First-principles data

DFT-PBEsol gives the (110) surface of RuIr [P4/mmm] (9.6 Å film) a vacuum work function of 5.32 eV.

PBE0 gives neutral S on the Mo site in WMoS2Se2 [No. 187] (24-atom cell) (remark: doubtful) a total spin magnetic moment of the cell of 0.500 Bohr magnetons and a maximum local spin moment of 0.467 Bohr magnetons.

DFT-PBE gives the LuNi2B2C(100) surface [No. 139] (5.2 Å film) a vacuum work function of 4.23 eV.

PET-OMAD-S (machine-learned potential) gives PdAuPb4 [No. 97] a volume of 24.2 A^3/atom.

DFT (LDA) predicts that In6N5P [No. 156] has an electronic density of states near the Fermi level (within about 0.4 eV) of 0.064 states/eV per atom.

rev-vdW-DF2 gives an I atom occupying a Se lattice site (next to 6 Sb) in Sc2GeSb2Se7 [No. 164] (14.3% I) a theoretical largest energy gap near the Fermi level of 0.530 eV and a theoretical energy gap between occupied and unoccupied states of 0.000 eV.

revTPSS gives the (010) surface of monoclinic KO3Cl [P21/m] (8.4 Å film) a conduction band minimum below the vacuum level of 1.12 eV.

DFT-PBEsol predicts that a vanadium atom occupying a Ti lattice site in cubic SrTiO3 [No. 221] (25% V) (remark: doubtful: the moment doesn't fit the electron count, so bands are partly filled on this k-mesh) has a total spin magnetic moment of the cell of 0.724 Bohr magnetons and a maximum local spin moment of 0.408 Bohr magnetons.

DFT-PBEsol gives a neutral Al vacancy in wurtzite AlN [No. 186] (36-atom cell, Al-rich) an E_f of 9.63 eV.

DFT-PBEsol predicts that the ScBN2(001) surface [No. 12] (14.6 Å film) has an electronic density of states near the Fermi level (within about 0.2 eV) of 0.138 states/eV per atom.

DFT-PBE gives the GaAlAsBi(11-20) surface [No. 160] (10.8 Å film) a conduction band minimum below the vacuum level of 4.20 eV.

DFT-r2SCAN predicts that the (110) surface of Fe2CoNiB2 [Fmm2] (7.1 Å film) has a vacuum work function of 4.40 eV.

DFT-PBEsol predicts that the beta-SrSi2(110) surface [No. 141] (4.7 Å film) has a surface energy γ of 0.74 J/m^2.

DFT-PBE predicts that GdPt3 [Pm-3m] has an electronic density of states near the Fermi level (within about 0.2 eV) of 0.667 states/eV per atom, an avg. Fermi velocity vF of 4.169 10⁵ m/s, a spin polarization around the Fermi energy of -2.53 % and a maximum local spin moment of 6.938 Bohr magnetons.

WC predicts that the (100) surface of Co2NiSi6 [Immm] (5.7 Å film) has an electronic density of states near the Fermi level (within about 0.2 eV) of 0.475 states/eV per atom.

DFT-PBE gives the PtPdSn8(100) surface [No. 21] (6.5 Å film) a vacuum work function of 4.05 eV.

DFT (LDA) predicts that the (11-20) surface of InGa2Al2Sb5 [R3m] (6.7 Å film) has a conduction band minimum below the vacuum level of 4.76 eV.

DFT-r2SCAN gives a P atom occupying an O lattice site (site 2 of 4) in Y2TaNbO8 [No. 5] (6.25% P) a total spin magnetic moment of the cell of 1 Bohr magnetons and a maximum local spin moment of 0.339 Bohr magnetons.

DFT-PBEsol predicts that InGaSe2 [No. 125] (remark: doubtful: the cell and its end members may not have kept one structure) has an InSe–GaSe mixing energy (I4/mcm endmembers as reference) of 18.78 meV per atom.

DFT-HSE06 gives the Sn2Ge3Se2Te3(010) surface [No. 8] (8.3 Å film) a conduction band minimum below the vacuum level of 3.78 eV.

DFT-PBEsol gives frohbergite (FeTe2) a lattice parameter a of 5.173 Å, a b-axis length of 6.161 Å, a lattice constant c of 3.835 Å, a mass per unit volume of 8.453 g/cm³, an average nearest-neighbor distance ⟨dNN⟩ of 2.515 Å and a min. internuclear distance of 2.515 Å. Experimentally, it has a = 5.29, b = 6.27, c = 3.86 Å (on the paper's own axes) and a density of 8.094 g/cm³ (300 K).

DFT-PBEsol predicts that As substituting for Se in Cd2Hg2SeTe3 [P3m1] (1 in 4) (remark: doubtful) has a total spin magnetic moment of the cell of 0.293 Bohr magnetons and a maximum local spin moment of 0.015 Bohr magnetons.

r²SCAN+rVV10 predicts that the InScAl2O6(010) surface [No. 14] (5.1 Å film) has a conduction band minimum below the vacuum level of 3.55 eV.

DFT-PBE gives L12-ordered CuPt3 a lattice parameter a of 3.894 Å.

DFT-r2SCAN gives the AgCrTe2(11-20) surface [No. 160] (4.1 Å film) a maximum local spin moment of 3.317 Bohr magnetons.

PW91 predicts that Ag2CuAl2 [No. 71] has a theoretical bandgap energy of 0.00 eV.

AM05 gives B2 LuAu [No. 221] an electronic density of states near the Fermi level (within about 0.2 eV) of 0.492 states/eV per atom and an avg. Fermi velocity vF of 7.052 10⁵ m/s.

DFT-PBEsol predicts that the (101) surface of CoSn2 [I4/mcm] (4.1 Å film) has a surface energy γ of 1.00 J/m^2.

DFT-PBE gives the (110) surface of ScTaFe [Fmmm] (9.0 Å film) (remark: doubtful) a theoretical bandgap energy of 0.00 eV.

DFT-PBEsol gives a neutral Si vacancy (site 1 of 3) in SnSi3Ge4 [No. 24] (32-atom cell, from the pure elements) an E_f of 2.30 eV.

DFT-PBE predicts that the V2FePd(110) surface [No. 123] (7.6 Å film) (remark: doubtful) has a surface energy γ of 2.24 J/m^2.

DFT (LDA) predicts that a Sb atom occupying a Si lattice site (site 1 of 2) in Sn3GeSi2N8 [No. 6] (1 in 4) has a theoretical largest energy gap near the Fermi level of 0.821 eV and a theoretical energy gap between occupied and unoccupied states of 0.000 eV.